Ag3VSe4 (space group P-43m) by SevenNet-l3i5 (machine-learned potential) → formation energy per atom -0.36 eV/atom
Mo2Se5TeV (space group Cm) by SevenNet-l3i5 (machine-learned potential) (remark: doubtful: it includes the strain energy of another functional's geometry) → formation energy per atom -0.63 eV/atom
Ga8S8Te3Se (space group Pmm2) by GGA-PBEsol → formation energy per atom -0.59 eV/atom
C54-Si2Ti by AM05 (remark: doubtful: it includes the strain energy of another functional's geometry) → formation energy per atom -0.71 eV/atom [experiment: formation enthalpy -160 kJ/mol (mass spectrometry)]
Al6Cu2NiPt (space group Cm) by r²SCAN → formation energy per atom -0.56 eV/atom
GeN3Sr3 (space group R-3) by MACE-MPA-0 (machine-learned potential) → formation energy per atom -0.70 eV/atom
Al2Co3Ga2Ir (space group Pmmm) by PET-OMat-S (machine-learned potential) → formation energy per atom -0.48 eV/atom
Li4NpO5 (space group I4/m) by GGA-PBEsol → formation energy per atom -2.43 eV/atom